Computed values

r²SCAN predicts that barium zinc oxide (BaZnO2) (Pna21) (remark: has imaginary modes; without LO-TO splitting) has an ω_max(Γ) of 592 1/cm.

r²SCAN+rVV10 gives gallium monosulfide (GaS) (C2/m) (remark: without LO-TO splitting) an ω_max(Γ) of 376 1/cm. Experimentally, GaS (β, P63/mmc) has a highest zone-centre phonon of 357.6 cm⁻¹ (298 K, A1g mode, Raman).

r²SCAN+U gives AlV3O6 (C2) (remark: has imaginary modes; without LO-TO splitting) an ω_max(Γ) of 751 1/cm.

r²SCAN gives w-boron monoarsenide (remark: without LO-TO splitting) an ω_max(Γ) of 707 1/cm. As measured, BAs (zinc blende, F-43m) has a highest zone-centre phonon of 698 cm⁻¹ (single crystal, 294 K, Raman spectroscopy).